Computed values

crystal  symmetry  case  theory  calculated electronic band gap [eV]  observed
C<sub>17</sub>H<sub>15</sub>NO<sub>4</sub>  P1, No. 1  (001) biaxial strain, ε = +2%  rVV10  2.21  -
ordered La<sub>4</sub>AsSbSe<sub>0.5</sub>S<sub>1.5</sub>  C2/m, No. 12  -  HISS  0.00  -
Ni<sub>2</sub>Al<sub>3</sub>  I4/mmm, No. 139  -  HSE06  0.00  -
LaAg<sub>2</sub>O<sub>4</sub>  I4<sub>1</sub>/a, No. 88  (001) biaxial strain, ε = -1.5%  SG4  0.00  -
TiRh<sub>4</sub>Al<sub>5</sub>  P4/mmm, No. 123  (001) biaxial strain, ε = -1.5%  r2SCAN  0.00  -
Pb2SeS  P4/mmm  +1.5% shear strain between [001] and [110]  HSE06  0.67  unstrained PbS0.5Se0.5 (alloy, Fm-3m): band gap 0.33 eV (300 K)
BaAl<sub>2</sub>ZrO<sub>6</sub>  P2<sub>1</sub>/c, No. 14  -  r2SCAN  4.62  -
Pt<sub>3</sub>Ag<sub>5</sub>  Cmmm, No. 65  applied [100]–[010] shear of +6.75%  HSE06  0.00  -
L21 UNi<sub>2</sub>In  -  -  HISS  0.00  band gap 0 eV (MnCu2Al type, a metal, no gap)
Ti<sub>3</sub>Co<sub>3</sub>GeSi<sub>2</sub>  P-6, No. 174  +3% strain applied along the [0001] axis  LDA  0.00  -
Ba<sub>4</sub>AgAuO<sub>6</sub>  Cmcm, No. 63  -  r2SCAN  2.12  -
Au5Ga3  P4/mmm  -  HSE06  0.00  -
ScAgHfS<sub>4</sub>  Imma, No. 74  -  LDA  0.48  -
Pb2SnO4  I4/mmm  -  DD-RSH-CAM  3.52  -
ZrZn2  Fd-3m  on the lattice of ZrCo2  WC  0.00  unstrained ZrZn2 (phase not stated): band gap 0 eV (a metal, no gap)
CdAl<sub>4</sub>P<sub>4</sub>Se  R3m, No. 160  -  HSE06  2.28  -